Formula; Symmetry; Case; Theory; Remark; Result; experiment
Ga2GeSb2Te7; P-3m1; -; r2SCAN meta-GGA; -; calculated VBM–CBM gap 0.00 eV; -
RuB2-type OsB₂; -; biaxially strained by -2% in the (001) plane; HSEsol; -; "density of states within about 0.2 eV of the Fermi energy 0.131 states/eV per atom; E_strain 17.88 meV atom⁻¹; avg. in-plane stress (+ = tension) -16.72 GPa"; -
Zr2TiNbGe2; P-4m2; -; GGA-PBEsol; -; "bulk resistivity × MFP, basal plane 14.03 10⁻¹⁶ Ω m²; (ρλ)_c 20.97 10⁻¹⁶ Ω m²; Poisson's ratio (Voigt–Reuss–Hill average) 0.299"; -
ZnIn₂GeN₄; I4̄2m, no. 121; -; SevenNet-l3i5 (machine-learned potential); -; enthalpy of formation -0.05 eV atom⁻¹; -
Ta3WMo2; P4/mmm; -; PBEsol+DMFT; -; calculated VBM–CBM gap 0.00 eV; -
GaAl₂Sb₃ (gallium aluminum antimonide); C222, no. 21; -; HSE06 hybrid DFT; -; calculated VBM–CBM gap 1.29 eV; -
MgTa2O6; Amm2; -; PBEsol+U; -; calculated smallest direct gap 3.772 eV; MgTa2O6 (P42/mnm): optical gap = 4.28 eV (at an unstated temperature, from the absorption edge in transmission, on a single crystal)
BiAs3S2Te4; R3m; -; DFT-LDA; -; enthalpy of formation -0.10 eV atom⁻¹; -
Ir3Rh; Pm-3m; -; GGA-PBEsol; without LO-TO splitting; top zone-centre optical mode 215 1/cm; -
LaZnPN; R3m, no. 160; -; r2SCAN meta-GGA; -; "ab-plane electron-phonon resistivity at 300 K 71.71 μΩ-cm; c-axis electron-phonon resistivity at 300 K 94.92 μΩ-cm; electron-phonon coupling constant λ 0.713; electron mean free path at 300 K 2.384 nm"; -
Ti-Ta-W-Al compound TiTaWAl; Pmmm, no. 47; -; r2SCAN+SOC; -; "density of states within about 0.2 eV of the Fermi energy 0.804 states/eV per atom; mean Fermi speed 2.874 10⁵ m/s"; -
CaSnF₆ (calcium tin fluoride); P312, no. 149; -; HSE06 hybrid DFT; -; calculated VBM–CBM gap 8.02 eV; -
KCuGaBO4; I-4; -; r2SCAN+D4; -; cell volume per atom 10.7 Å3/atom; -
Cd-Rh-Pd-Zn compound CdRhPdZn; F4̄3m, no. 216; -; rSCAN; -; enthalpy of formation -0.37 eV atom⁻¹; -
Ca₂SnO₄ (calcium tin oxide); Imma, no. 74; -; HSE06 hybrid DFT; -; calculated VBM–CBM gap 3.74 eV; Ca2SnO4 (Pbam): band gap = 5.05 eV
Rh-Cu-Ni compound Rh₃CuNi₄; P4/mmm, no. 123; -; MACE-MPA-0 (machine-learned potential); -; "C44 128.1 GPa; Poisson's ratio (Voigt–Reuss–Hill average) 0.303; isotropic aggregate V_P 5.638 km/s; transverse elastic wave velocity in the polycrystal 2.998 km/s; Debye temperature from elastic constants 430.3 K"; -
rhombohedral KNbO3; R3m; +2% biaxial strain in the (11-20) plane; AM05; -; "E_strain 6.326 meV atom⁻¹; avg. in-plane stress (+ = tension) 4.043 GPa"; -
rock-salt TiC; Fm-3m; +1.5% uniaxial strain along [001], other dimensions held; HSE06 hybrid DFT; without LO-TO splitting; top zone-centre optical mode 526 1/cm; -
Zr₂SnPtS₈ (zirconium tin platinum sulfide); P3m1, no. 156; lattice fixed to that of Ti₂SnPtS₈; r2SCAN+rVV10; -; "mean NN distance 2.492 Å; avg. NN distance at the Zr site (6 neighbors) 2.530 Å"; -
CuAu-ordered GaAlN2; P-4m2; at 2.5 GPa; r2SCAN+D3(BJ); -; cell volume per atom 10.7 Å3/atom; -
LaPtGe₃ (lanthanum platinum germanide); I4mm, no. 107; -; r2SCAN meta-GGA; -; "unit-cell parameter a 4.538 Å; unit-cell edge length c 9.858 Å; mass per unit volume 9.027 g/cm3; mean NN distance 2.641 Å; minimum first-shell coordination distance d_min of Ge 2.466 Å; longest Ge bond length in the first coordination shell 2.672 Å"; -
Ta₂CN; Amm2, no. 38; -; r2SCAN meta-GGA; -; "unit-cell parameter a 5.871 Å; lattice parameter b 9.134 Å; unit-cell edge length c 5.263 Å; mass per unit volume 13.69 g/cm3; mean NN distance 2.099 Å"; -
FeB₂ (iron boride); Pnma, no. 62; at 20 GPa; HSE06 hybrid DFT; -; calculated VBM–CBM gap 1.22 eV; -
Cs2GeCl4Br2; I4/mmm; -; r2SCAN meta-GGA; -; lowest q = 0 optical phonon frequency ν_opt (minus sign if imaginary) 43.61 1/cm; -
Cu₃PSSe₃; Cm, no. 8; -; evGW@r2SCAN; -; calculated VBM–CBM gap 0.71 eV; -
Cd₆ZnSe₇ (cadmium zinc selenide); R3m, no. 160; -; HSE06 hybrid DFT; -; "mass per unit volume 5.448 g/cm3; mean NN distance 2.617 Å; unit-cell parameter a 4.296 Å; unit-cell edge length c 73.94 Å; avg. NN distance at the Se site (4 neighbors) 2.635 Å"; -
Tl₂VF₆ (thallium vanadium fluoride); Fm3̄m, no. 225; uniaxial [111] strain of +0.8%; GGA-PBEsol; -; cell volume per atom 17.0 Å3/atom; -
Hf-V-In compound HfV₂In₄; I4/mmm, no. 139; -; HSE06 hybrid DFT; -; calculated VBM–CBM gap 0.00 eV; -
NaCd2GaO4; I-42m; -; PBEsol+U; -; bulk elastic modulus 83 GPa; -
SrNbNO₂; P4mm, no. 99; under +1.5% shear between [100] and [001]; HSEsol; -; calculated smallest direct gap 3.276 eV; unstrained SrNbNO2 (perovskite, I4/mcm): band gap = 1.8 eV (powder, UV-vis diffuse reflectance spectroscopy)
Li-Lu-Pd-Sn compound LiLuPdSn; F4̄3m, no. 216; -; DFT-LDA; -; "C44 82.47 GPa; Poisson's ratio (Voigt–Reuss–Hill average) 0.268; isotropic aggregate V_P 4.322 km/s; transverse elastic wave velocity in the polycrystal 2.432 km/s; Debye temperature from elastic constants 312.6 K"; -
Ca₃CdO₄ (calcium cadmium oxide); Cmmm, no. 65; -; r2SCAN+D3(BJ)-ATM; -; highest zone-center phonon frequency of the computed cell 486.8 1/cm; -